DFT results

crystal, symmetry, case, theory, remark, result, observed
Cr2CuPd, "P4/mmm, No. 123", -, HSE12, doubtful: it relaxed to a cell whose proportions differ from the given one's by over 8%, calculated electronic band gap 0.00 eV, -
Hf2Se3Te3Ti, "Cm, No. 8", -, HSE06 hybrid DFT, -, calculated electronic band gap 0.00 eV, -
tungsten diphosphide, "I4/mcm, No. 140", -, SevenNet-l3i5 (machine-learned potential), -, formation energy per atom -0.30 eV/atom, -
O8RhSSe, "Cm, No. 8", -, rev-vdW-DF2, -, shortest bond length from O to its first coordination sphere 1.425 Å; d_max from O to its first coordination shell 1.988 Å, -
CH3N3O2S, P-1, +3% uniaxial strain along [001], r2SCAN+rVV10, -, atomic volume 11.0 A^3/atom, "unstrained CH3N3O2S (P-1): volume = 11.45 Å³/atom (120 K, diffraction)"
SiH4, I-43m, -, rev-vdW-DF2, -, energy at which optical absorption first reaches 10 per micrometre 6.682 eV; reflectivity R(λ = 589 nm) 6.267 %; index of refraction n for 589 nm light 1.668; imaginary refractive index (589 nm) 0.000; index of refraction n for 193 nm light 2.584; imaginary refractive index (193 nm) 0.000, -
wolframite indium tantalate, "P2/c, No. 13", "(001) biaxial strain, ε = -0.5%", HSE06+BSE, -, exciton binding energy (lowest direct state) 0.532 eV; lowest optically allowed excitonic transition energy 5.043 eV; n at 589 nm including e–h interaction 2.233, -
Co7Ti2, "C2/m, No. 12", -, r2SCAN meta-GGA, doubtful, average Ti-site bond length (16 nearest neighbors) 2.806 Å, -